| Compound | Symmetry | System | Functional | Remark | Result | measured |
|---|---|---|---|---|---|---|
| monoclinic Cr3Fe4 | C2/m | - | SevenNet-0 (machine-learned potential) | - | GH 42.53 GPa; polycrystalline Young's modulus (Hill) 115.1 GPa | - |
| MoVS4 | - | nanosheet | DFT (LDA) | - | work function φ 6.21 eV | - |
| trigonal CoAgCu2Al6 | P3m1 | - | DFT-PBEsol | - | volume per atom 14.9 Å3/atom | - |
| 2H-SnS2 | P-3m1 | sheet, 2 layers | HSE06@PBE | - | calculated smallest valence-to-conduction band gap at the same k-point 2.630 eV | bulk SnS2 (CdI2 type, P-3m1): smallest direct gap = 2.88 eV (single crystal, forbidden direct transitions, optical absorption) |
| monoclinic LiSbS2 | C2/c | (001) surface, 10.9 Å film | DFT-PBEsol | - | average nearest-neighbor distance 2.484 Å; z_max − z_min of the slab's atomic positions 8.438 Å; minimum interatomic distance 2.401 Å | - |
| rhombohedral PtNiTe2 | R3m | neutral antisite Ni on the Pt sublattice (Ni_Pt), under +1.5% of biaxial strain in the (0001) plane, 28-atom cell, from the pure elements | DFT-PBE | doubtful: it includes the strain energy of another functional's geometry | formation energy E_f 0.32 eV | - |
| monoclinic Pb3Se2Te | P2_1/m | (010) surface, 8.8 Å film | DFT (r2SCAN) | - | calculated band-gap energy 1.21 eV | - |
| monoclinic RbTaO3 | C2/m | - | SevenNet-l3i5 (machine-learned potential) | - | volume per atom 17.3 Å3/atom | volume = 16.53 Å³/atom (diffraction) |